{"compound": "PtSi2Ti", "space_group": "Pmmm, No. 47", "system": "-3% strain applied along the [010] axis", "method": "DFT (r2SCAN)", "lattice constant a [Å]": 3.554, "lattice constant b [Å]": 3.688, "lattice constant c [Å]": 4.322, "density [g/cm³]": 8.766, "mean distance to the nearest neighbour [Å]": 2.561, "shortest distance from Ti to its first shell of neighbours [Å]": 2.561}
{"compound": "AlNdSi2", "space_group": "P-3m1, No. 164", "system": "(0001) plane strained biaxially by +1.6%", "method": "DFT (PBEsol)", "lattice constant a [Å]": 4.160, "lattice constant c [Å]": 10.86, "density [g/cm³]": 4.638, "mean distance to the nearest neighbour [Å]": 2.603, "shortest distance from Nd to its first shell of neighbours [Å]": 3.003, "longest distance from Nd to its first shell of neighbours [Å]": 3.459}
{"compound": "Br6In2KSc", "space_group": "R3, No. 146", "system": "R3 ordering, 60% unlike pairs", "method": "hybrid DFT (HSE06)", "lattice constant a [Å]": 7.967, "lattice constant c [Å]": 20.41, "density [g/cm³]": 3.521, "mean distance to the nearest neighbour [Å]": 2.851}
{"compound": "AsIrO6Rb", "space_group": "P312, No. 149", "method": "DFT (r2SCAN)", "lattice constant a [Å]": 5.044, "lattice constant c [Å]": 6.383, "density [g/cm³]": 5.298, "mean distance to the nearest neighbour [Å]": 1.974}
{"compound": "Co3Fe2Pt4", "space_group": "C2/m, No. 12", "method": "DFT (PBEsol)", "lattice constant a [Å]": 8.263, "lattice constant b [Å]": 3.749, "lattice constant c [Å]": 7.863, "density [g/cm³]": 15.29, "mean distance to the nearest neighbour [Å]": 2.570, "β of the conventional cell [°]": 107.5}
{"compound": "C4N5S3", "space_group": "P-1, No. 2", "system": "at a pressure of 4.5 GPa", "experiment": "C4N5S3 (P-1): a = 4.446, b = 8.407, c = 9.671 Å (single crystal, 293 K, single-crystal X-ray diffraction, on the paper's own axes)", "method": "r2SCAN+D3(BJ)", "lattice constant a [Å]": 3.906, "lattice constant b [Å]": 8.042, "lattice constant c [Å]": 9.441, "density [g/cm³]": 2.563, "mean distance to the nearest neighbour [Å]": 1.424, "shortest distance from S to its first shell of neighbours [Å]": 1.613}
{"compound": "N-Nb2O5", "space_group": "C2/m, No. 12", "system": "(001) plane strained biaxially by -3.6%", "experiment": "unstrained Nb2O5 (phase not stated): density 4.47 g/cm³ (given as specific gravity)", "method": "hybrid DFT (HSE06)", "lattice constant a [Å]": 27.62, "lattice constant b [Å]": 3.648, "lattice constant c [Å]": 17.69, "density [g/cm³]": 4.781, "mean distance to the nearest neighbour [Å]": 1.827, "shortest distance from O to its first shell of neighbours [Å]": 1.727}
{"compound": "D022 InPd3", "experiment": "a = 4.1, c = 7.476 Å", "method": "DFT (r2SCAN)", "lattice constant a [Å]": 4.121, "lattice constant c [Å]": 7.530, "density [g/cm³]": 11.27, "mean distance to the nearest neighbour [Å]": 2.791}
{"compound": "MnCr2TiSe6", "space_group": "R3", "method": "DFT (r2SCAN)", "lattice constant a [Å]": 6.400, "lattice constant c [Å]": 17.48, "density [g/cm³]": 5.468, "mean distance to the nearest neighbour [Å]": 2.540}
{"compound": "FePdS2", "space_group": "P-6m2, No. 187", "method": "DFT (PBEsol)", "lattice constant a [Å]": 3.055, "density [g/cm³]": 6.397, "mean distance to the nearest neighbour [Å]": 2.242, "longest distance from S to its first shell of neighbours [Å]": 2.261}
{"compound": "Ge2RuZr2", "space_group": "P4/mbm, No. 127", "method": "DFT (r2SCAN)", "lattice constant a [Å]": 6.474, "lattice constant c [Å]": 4.168, "density [g/cm³]": 8.151, "mean distance to the nearest neighbour [Å]": 2.590, "shortest distance from Zr to its first shell of neighbours [Å]": 2.711, "longest distance from Zr to its first shell of neighbours [Å]": 3.388}
{"compound": "FeSi2Ta2", "space_group": "P4/mbm, No. 127", "system": "at a pressure of 8 GPa", "method": "DFT (r2SCAN)", "lattice constant a [Å]": 5.828, "lattice constant c [Å]": 4.019, "density [g/cm³]": 11.53, "mean distance to the nearest neighbour [Å]": 2.375, "shortest distance from Fe to its first shell of neighbours [Å]": 2.244, "longest distance from Fe to its first shell of neighbours [Å]": 2.244}
{"compound": "AlNaSi", "space_group": "P4/nmm, No. 129", "system": "(001) plane strained biaxially by -2%", "experiment": "unstrained AlNaSi (tetragonal anti-PbFCl type, P4/nmm): a = 4.125, c = 7.368 Å (single crystal, single-crystal X-ray diffraction)", "method": "DFT (PBEsol)", "lattice constant a [Å]": 4.022, "lattice constant c [Å]": 7.379, "density [g/cm³]": 2.172, "mean distance to the nearest neighbour [Å]": 2.715, "shortest distance from Na to its first shell of neighbours [Å]": 3.061, "longest distance from Na to its first shell of neighbours [Å]": 3.480}
{"compound": "W", "space_group": "Fm-3m, No. 225", "experiment": "W (Im-3m): density 19000 kg/m³ (293 K); W (γ (fcc, A1), Fm-3m): a = 4.13 Å (film, 298 K)", "method": "DFT (PBEsol)", "lattice constant a [Å]": 4.001, "density [g/cm³]": 19.07, "mean distance to the nearest neighbour [Å]": 2.829}
{"compound": "Ba2Bi2Sn", "space_group": "Immm, No. 71", "method": "DFT (r2SCAN)", "lattice constant a [Å]": 4.888, "lattice constant b [Å]": 7.565, "lattice constant c [Å]": 10.38, "density [g/cm³]": 7.018, "mean distance to the nearest neighbour [Å]": 3.389}
{"compound": "AgF6Ru", "space_group": "R-3, No. 148", "method": "hybrid DFT (HSE06)", "remark": "doubtful: the cell may not be fully relaxed", "lattice constant a [Å]": 5.573, "density [g/cm³]": 3.930}
{"compound": "TaMn2S6", "space_group": "C2/m", "system": "no spin", "method": "r2SCAN+D3(BJ)", "lattice constant a [Å]": 12.67, "lattice constant b [Å]": 3.251, "lattice constant c [Å]": 7.670, "density [g/cm³]": 5.338, "mean distance to the nearest neighbour [Å]": 2.264}
{"compound": "Cd2Cu4HfS8Sn", "space_group": "Amm2, No. 38", "system": "+1.6% strain applied along the [100] axis", "method": "hybrid DFT (HSE06)", "lattice constant a [Å]": 8.087, "lattice constant b [Å]": 7.957, "lattice constant c [Å]": 10.73, "density [g/cm³]": 4.966, "mean distance to the nearest neighbour [Å]": 2.382, "shortest distance from Hf to its first shell of neighbours [Å]": 2.397}
{"compound": "Sb4SiTe7", "space_group": "P-3m1, No. 164", "method": "r2SCAN+rVV10", "lattice constant a [Å]": 4.252, "lattice constant c [Å]": 24.11, "density [g/cm³]": 6.194, "mean distance to the nearest neighbour [Å]": 2.993}
{"compound": "MgNi2O4", "space_group": "I41/a", "system": "no spin", "method": "DFT (PBEsol)", "lattice constant a [Å]": 5.781, "lattice constant c [Å]": 8.192, "density [g/cm³]": 4.990, "mean distance to the nearest neighbour [Å]": 1.940}
{"compound": "Al2Ni3PdTi2", "space_group": "P3m1, No. 156", "system": "-1% strain applied along the [1-100] axis", "method": "DFT (r2SCAN)", "lattice constant a [Å]": 4.013, "lattice constant c [Å]": 7.812, "density [g/cm³]": 6.546, "mean distance to the nearest neighbour [Å]": 2.431, "shortest distance from Pd to its first shell of neighbours [Å]": 2.481, "longest distance from Pd to its first shell of neighbours [Å]": 2.749}
{"compound": "TiMo2Al2", "space_group": "P4/mbm", "system": "-2.4% biaxial strain in the (110) plane", "method": "DFT (r2SCAN)", "lattice constant a [Å]": 6.723, "lattice constant c [Å]": 3.310, "density [g/cm³]": 6.524, "mean distance to the nearest neighbour [Å]": 2.500, "shortest distance from Al to its first shell of neighbours [Å]": 2.396, "longest distance from Al to its first shell of neighbours [Å]": 2.675}
{"compound": "Al2CrGe", "space_group": "I4/mmm, No. 139", "system": "at a pressure of 20 GPa", "method": "DFT (PBEsol)", "lattice constant a [Å]": 3.584, "lattice constant c [Å]": 7.785, "density [g/cm³]": 5.931, "mean distance to the nearest neighbour [Å]": 2.534, "shortest distance from Al to its first shell of neighbours [Å]": 2.534, "longest distance from Al to its first shell of neighbours [Å]": 2.646}
{"compound": "rhombohedral CaO4U", "experiment": "a = 3.877 Å (powder X-ray diffraction), density 7.45 g/cm³", "method": "DFT (PBEsol)", "lattice constant a [Å]": 3.846, "lattice constant c [Å]": 17.56, "density [g/cm³]": 7.574, "mean distance to the nearest neighbour [Å]": 2.146}